PBEsol run on PtSi [#221], keeping the CoSi lattice finished: bulk modulus = 740 GPa
SevenNet-0 (machine-learned potential) run on IrIn2 [#70], biaxial ε_∥ = -0.8%, (010) plane finished: volume = 21 Å³ per atom
r2SCAN run on AuCu3-type ThSn3, biaxial ε_∥ = -3%, (001) plane finished: volume = 26 Å³ per atom; vs lab value: unstrained ThSn3 (Pm-3m): volume 26.31 Å³/atom (diffraction)
SevenNet-l3i5 (machine-learned potential) run on CoPdGe2Si2 [#166] finished: shear modulus (Hill average) = 14.44 GPa, Young's modulus (Hill average) = 41.38 GPa, elastic constant C11 = 126.9 GPa, elastic constant C12 = 100.1 GPa, elastic constant C13 = 90.59 GPa, elastic constant C33 = 115.5 GPa
PET-OMat-S (machine-learned potential) run on Ga3P2As [#156], +1.8% [1-100]/[0001] shear strain finished: energy relative to the unstrained cell = 0.889 meV/atom, shear stress = 0.733 GPa
PBEsol run on cubic double perovskite Ba2BiTaO6, ε_[111] = +1%, uniaxial finished: energy relative to the unstrained cell = 0.395 meV/atom, uniaxial stress, positive in tension = 0.798 GPa
MACE-MPA-0 (machine-learned potential) run on ordered In0.5Ga0.5Sb [#8], ordered Cm structure with 54% unlike-atom pairs finished: longitudinal speed of sound in a polycrystal = 3.674 km/s, transverse speed of sound in a polycrystal = 1.980 km/s, elastic Debye temperature = 205.4 K
PBEsol run on Ga5AlP3Sb3 [#146] finished: density = 4.750 g/cm³, mean distance to the nearest neighbour = 2.438 Å, lattice constant a = 7.060 Å, lattice constant c = 20.26 Å, mean distance from the P site to its 4 nearest neighbours = 2.432 Å
PET-OMat-S (machine-learned potential) run on Pb3Hf2S7 [I4/mmm] (remark: without LO-TO splitting) finished: highest zone-center phonon = 375 cm⁻¹
r2SCAN run on ZrPdNi2Si4 [Pm], +1.5% biaxial strain in the (001) plane finished: density of states within about 0.4 eV of the Fermi level = 0.406 states/eV per atom, energy relative to the unstrained cell = 3.325 meV/atom, mean in-plane stress, positive in tension = 2.326 GPa
r2SCAN+rVV10 run on B20 CoGe [P213] finished: volume = 12 Å³ per atom
PBEsol run on 24R-SiC, biaxial ε_∥ = +3%, (0001) plane finished: lattice constant a = 3.173 Å, lattice constant c = 60.09 Å, density = 3.049 g/cm³, mean distance to the nearest neighbour = 1.895 Å, shortest distance from C to its first shell of neighbours = 1.894 Å, longest distance from C to its first shell of neighbours = 1.932 Å; vs lab value: unstrained SiC (21R, R3m): a = 3.08, c = 52.89 Å; unstrained SiC (α, P63mc): density 3.2 g/cm³ (ceramic, sintered)